Simulation summary

crystal, space group, theory, remark, formation energy [eV/atom], experimental value
RhNiAl2, No. 123, r²SCAN, doubtful: it includes the strain energy of another functional's geometry, -0.91, -
Cu3Au-type Pt3Sn, -, PBEsol, -, -0.40, "formation enthalpy = -200.8 kJ/mol (298 K, direct calorimetry)"
SrWSe4, I41/a, PBE, -, -0.75, -
TiRhAl2, No. 123, PBE, -, -0.63, -